First-principles data

Ru2NiU [P4/mmm] by r2SCAN -> bulk modulus B0 234 GPa
CoZn3 [I4/mmm] by r2SCAN -> density 8.51 g/cm^3
MgHgSi2P4 [I-4] by r2SCAN+rVV10 -> formation energy -0.32 eV/atom
BaTi5O11 [P21/c] by the study of doping limits (r2SCAN, against HSE06's band edges) -> n-type doping limit (E_CBM − EF) -0.02 eV, p-type pinning energy relative to the VBM 2.11 eV
Sn3In3Zr10 [P-62m] by r2SCAN+rVV10 -> formation energy -0.53 eV/atom
HgCd4Te5 [R3m], interstitial Al by r2SCAN+rVV10 (remark: may include the filling of a band) -> voltage on addition of one Al atom -0.42 V
scheelite lutetium(III) phosphate by HSE06 -> atomic volume 10.5 Å³/atom [measured: LuPO4 (I41/amd): volume 11.40 Å³/atom (diffraction)]
L12 Cu3Ag [Pm-3m], interstitial Cu by r2SCAN -> binding energy of a single interstitial Cu atom -1.16 eV, ΔV_rel(Cu_i) 17.7 Å³, Cu-induced change in net cell magnetic moment (one atom added) 0.00 μ_B